DFT results

| Formula | Space group | Method | Remark | Atomic volume [Å3/atom] | observed |
|---|---|---|---|---|---|
| RbCuTe3 | C2/c | PET-OMAD-S (machine-learned potential) | doubtful: it relaxed to a cell whose proportions differ from the given one's by over 8% | 31 | - |
| CaMgCu | P21/c, monoclinic | PET-MAD-S 1.6 (machine-learned potential) | - | 23 | - |
| NiCu2 | P-3m1 | MACE-MPA-0 (machine-learned potential) | - | 12 | - |
| Au4Al3 | Fmmm, orthorhombic | DFT (r2SCAN) | - | 16 | - |
| Ni2P2O7 | C2/m | hybrid DFT (HSE06) | not the ground state | 11 | Ni2P2O7 (P21/c): volume = 10.71 Å³/atom (diffraction) |
| La4Au3Cu | Pmm2, orthorhombic | DFT (r2SCAN) | - | 27 | - |
| Li4PtO4 | I4/m, tetragonal | hybrid DFT (HSE06) | doubtful: it relaxed to a cell whose proportions differ from the given one's by over 8% | 10 | - |
| FePt4Zn | P4/mmm, tetragonal | DFT (PBEsol) | - | 14 | - |
| LiCrSe2 | P-3m1 | SevenNet-0 (machine-learned potential) | - | 19 | - |
| MgCdHg2Te4 | R3m | PET-OMat-S+D3(BJ) (machine-learned potential) | - | 34 | - |
| La4Se7S | P1, triclinic | DFT (PBEsol) | - | 25 | - |
| MgYPd5P2 | P4/mmm, tetragonal | WC | - | 16 | - |
| WCuAl | P3112, trigonal | PET-MAD-S 1.6 (machine-learned potential) | - | 14 | - |
| CsRbBr2F2 | Cmcm | DFT (r2SCAN) | - | 29 | - |
| MgHfPtZn | F-43m | PET-OMAD-S (machine-learned potential) | - | 17 | - |
| MgHg2MnTe4 | P-4m2 | DFT (r2SCAN) | - | 34 | - |
| Cs2Ca2AsSb | P4mm, tetragonal | DFT (r2SCAN) | - | 41 | - |
| Li4UO5 | I4/m, tetragonal | PET-OMat-S (machine-learned potential) | - | 10 | - |
| CdZnSiGeAs4 | I-4, tetragonal | DFT (PBEsol) | - | 23 | - |
| NiBiO4 | I41md, tetragonal | PET-OMat-S (machine-learned potential) | - | 12 | - |
| Li6Zn5Sn | Immm, orthorhombic | hybrid DFT (HSE06) | - | 16 | - |
| MgSc2O | R3m, rhombohedral | r2SCAN+D3(BJ) | - | 17 | - |
| TiO2-II | Pbcn, orthorhombic | DFT (PBEsol) | - | 10 | TiO2 (P42/mnm): volume = 10.38 Å³/atom (diffraction) |
| La6RhSn2 | P-62m, hexagonal | DFT (r2SCAN) | - | 32 | - |
| K2NaPb2Cl8 | P-1, triclinic | DFT (r2SCAN) | - | 36 | - |
| Ge4Sn4SeS3Te4 | Pm | PET-OMAD-S (machine-learned potential) | - | 25 | - |
| CdHg4SSe4 | I-4m2 | DFT (r2SCAN) | - | 29 | - |
| Y3Ru4Bi | C2/m, monoclinic | DFT (PBEsol) | - | 18 | - |
| Ca3PBr2Cl | P4/mmm | DFT (PBEsol) | - | 27 | - |
| VIn4 | Im-3m | DFT (PBEsol) | - | 25 | - |
| PtPd2Te6 | R-3, rhombohedral | DFT (r2SCAN) | - | 25 | - |
| Sc3Ru2IrAl3 | P-62m, hexagonal | r2SCAN+SOC | - | 17 | - |